Simulation summary

## LiMnSeTe (space group Cm, no. 8)
LDA results
total magnetic moment per atom: 0.0 μB per atom

## Fe5Pt3Ni2 (space group P4/mmm), at 2.5 GPa
PBEsol results
total magnetic moment per atom: 1.6 μB per atom

## BaTi2HfO6 (space group R32), at 6 GPa
PBE results
total magnetic moment per atom: 0.1 μB per atom

## LiCoHf$_{2}$F$_{11}$ (space group C2/m, no. 12)
r2SCAN results
total magnetic moment per atom: 0.2 μB per atom

## CoPt$_{2}$Ni (space group Cmmm, no. 65)
PBEsol results
remark: not the ground state
total magnetic moment per atom: 0.0 μB per atom

## Sr2HfRuO6 (space group #87)
LAK results
total magnetic moment per atom: 0.2 μB per atom

## Ti2Cr2FeSb2 (space group I4/m)
PBE results
total magnetic moment per atom: 0.5 μB per atom

## NdFeS3 (space group Pm-3m)
r2SCAN results
total magnetic moment per atom: 1.3 μB per atom

## MnZn$_{3}$ (space group P4/mmm, no. 123), +1.6% (001) biaxial strain
PBE results
total magnetic moment per atom: 0.0 μB per atom

## CuCo$_{7}$ (space group P4/mmm, no. 123)
LDA results
total magnetic moment per atom: 1.4 μB per atom

## FeZnTi$_{2}$O$_{6}$ (space group P1, no. 1)
PBE+U results
total magnetic moment per atom: 0.4 μB per atom

## RbFeF$_{4}$ (space group P4/mmm, no. 123)
WC results
total magnetic moment per atom: 0.0 μB per atom

## LaCeH$_{6}$ (space group R-3m, no. 166), +1.5% (11-20) biaxial strain
PBE results
total magnetic moment per atom: 0.1 μB per atom

## ReAg$_{2}$Cl$_{6}$ (space group R-3, no. 148), -1.6% (0001) biaxial strain
HSE06@PBE results
total magnetic moment per atom: 0.3 μB per atom

## rocksalt VO, -3% (110) biaxial strain
AM05 results
total magnetic moment per atom: 0.0 μB per atom

## VSe$_{2}$, two-dimensional crystal, under an in-plane biaxial strain of +1.6%
PBE results
remark: not the ground state
total magnetic moment per atom: 0.2 μB per atom

## Bi$_{2}$CoNiO$_{6}$ (space group C2/c, no. 15)
r2SCAN results
total magnetic moment per atom: 0.3 μB per atom

## BeNiO$_{2}$ (space group P3m1, no. 156)
PBEsol results
total magnetic moment per atom: 0.5 μB per atom

## CoCO3 (space group R-3c), +3% uniaxial strain along [0001], other dimensions held
PBE+U results
total magnetic moment per atom: 0.0 μB per atom

## IrRh2Co3 (space group Cm)
PBEsol results
total magnetic moment per atom: 0.9 μB per atom

## V$_{2}$Fe$_{8}$Co$_{13}$B$_{6}$ (space group Fm-3m, no. 225)
PBE results
total magnetic moment per atom: 0.9 μB per atom

## MnSiP (space group Cmce, no. 64)
PBE results
total magnetic moment per atom: 0.0 μB per atom

## Dy$_{2}$CF$_{2}$ (space group P-3m1, no. 164)
HSE06 results
total magnetic moment per atom: 2.0 μB per atom

## Ba2RuSnO6 (space group #123)
PBEsol results
total magnetic moment per atom: 0.2 μB per atom

## BiFe$_{2}$SbO$_{6}$ (space group Cm, no. 8), +2% equibiaxial strain in (100), other strain components zero
PBE results
total magnetic moment per atom: 1.0 μB per atom

## TiTaO$_{4}$ (space group I-4m2, no. 119)
revPBE results
total magnetic moment per atom: 0.1 μB per atom

## Cd$_{3}$FeCoO$_{6}$ (space group R-3c, no. 167)
PBE+U results
total magnetic moment per atom: 0.0 μB per atom

## CrTi$_{4}$NbN$_{6}$ (space group P-3m1, no. 164), ε_[0001] = -0.5%, uniaxial
PBEsol results
total magnetic moment per atom: 0.2 μB per atom

## MgCrO$_{2}$ (space group R-3m, no. 166)
PBEsol results
remark: not the ground state; doubtful
total magnetic moment per atom: 0.5 μB per atom

## magnesium nickel iron oxide (MgNiFe4O8) (space group R3m), (0001) biaxial strain, ε = -1.6%
r2SCAN results
remark: not the ground state
total magnetic moment per atom: 1.6 μB per atom
experiment: MgNiFe4O8 (alloy, Fd-3m): saturation moment per atom 0.2132 μB (nanostructure, 5 K, SQUID saturation magnetization)

## Fe$_{5}$Co$_{4}$Ni (space group P4/mmm, no. 123)
PBEsol results
total magnetic moment per atom: 2.1 μB per atom
experiment: Fe5Co4Ni (alloy, Im-3m): saturation moment per atom 2.126 μB (300 K, VSM saturation at room temperature)

## Sr$_{5}$NiCr$_{4}$O$_{14}$ (space group C2/m, no. 12)
r2SCAN results
total magnetic moment per atom: 0.4 μB per atom